DFT results

r2SCAN-L predicts that Zr2Ag (space group I4/mmm) has a length of lattice vector a of 3.265 Å and a c of 12.096 Å. Experimentally, it has a = 3.246, c = 12.004 Å (X-ray powder diffraction).